DFT results

compound & symmetry & case & method & V/N [Å3/atom] & measured \\
\hline
L21 Co₂FeSi & - & ε_biax = +2.25% in the (001) plane & PBEsol & 10.8 & - \\
Al₅P₂AsN₂ & I4̄m2 & - & HISS & 15.8 & - \\
GaAlP2 & Cm & - & HISS & 20.2 & - \\
MgInAl & Imma & - & AM05 & 22.2 & - \\
Ac₂O₃ & P3̄m1 & under 16 GPa pressure & HSE06 & 16.1 & Ac2O3 (P-3m1) at ambient pressure: volume = 18.16 Å³/atom (diffraction) \\
VF5 & P4/n & at 1.5 GPa & r2SCAN+D3(BJ) & 12.2 & VF5 (Pnma) at ambient pressure: volume = 14.16 Å³/atom (diffraction) \\
Ga₂AlAs₃ & Cmc2₁ & - & PET-OMAD-S+D3(BJ) (machine-learned potential) & 22.1 & - \\
Rb₂KInI₂Br₂ & P2/m & - & PET-OMat-S (machine-learned potential) & 44.9 & - \\
Mg2Cl3Br & Pmm2 & - & HSE06+D3(BJ) & 26.4 & - \\
ZrAuGa & F-43m & - & HSE06 & 20.4 & - \\
W2IrAg & Pmmm & - & optB88-vdW & 15.8 & - \\
HfZr₅Rh₄Cu₂ & I4mm & - & PBEsol & 17.0 & - \\
BaNbNiAs2 & I-4m2 & - & MACE-MPA-0 (machine-learned potential) & 22.4 & - \\
ZrNi2Si2 & I4/mmm & at 10 GPa & r2SCAN & 12.9 & ZrNi2Si2 (I4/mmm) at ambient pressure: volume = 13.61 Å³/atom (diffraction) \\
Al6SbAsTe4 & C2/m & - & PET-MAD-S 1.6 (machine-learned potential) & 23.2 & - \\
CsRbNa₂S₂ & P4mm & - & PET-MAD-S 1.6 (machine-learned potential) & 28.9 & - \\
YRu2Zn2C & P4/mmm & - & SevenNet-0 (machine-learned potential) & 15.2 & - \\
Ba₂CaB₂O₆ & R3̄m & - & PBEsol & 13.6 & Ba2CaB2O6 (C2/m): volume = 13.76 Å³/atom (diffraction) \\
ordered GeS₀.₅Te₀.₅ & Cm & ε_biax = -1% in the (001) plane & PBEsol & 22.5 & - \\
VSi3C4 & Cm & - & HSE06 & 10.7 & - \\
PdSbSe & Pmn21 & - & r2SCAN & 22.5 & PdSbSe (P213): volume = 21.02 Å³/atom (diffraction) \\
La₂Sc₄In₃Ga₃ & I4/mmm & - & HSE06 & 23.3 & - \\
MgY₂Se₄ & R3̄m & - & PET-OMAD-S+D3(BJ) (machine-learned potential) & 28.5 & - \\
BaMgOS & P6₃mc & - & r2SCAN+D3(BJ)-ATM & 22.3 & - \\